* AlB₃N₃P (Pmm2): PBE+D3(BJ) formation energy -0.23 eV/atom
* GaF3 (R-3c): vdW-DF-cx computed energy band gap 5.14 eV [experiment: band gap 9.6 eV (rhombohedral)]
* NaTl (P4/mmm), Pm-3m order: PBE (remark: doubtful) energy relative to the Fd-3m ordering 19.74 meV/atom
* face-centered cubic Ti: r²SCAN density of states N(E) averaged over approximately EF ± 0.2 eV 1.557 states/eV per atom, mean carrier speed at the Fermi energy 3.505 10⁵ m/s, G_VRH 39.94 GPa, E_VRH 107.1 GPa, single-crystal elastic constant C11 136.9 GPa, single-crystal elastic constant C12 99.16 GPa [experiment: Ti (P63/mmc): shear modulus 43.4 GPa (single crystal, Hill average of measured single-crystal constants), Young's modulus 115.7 GPa (293 K)]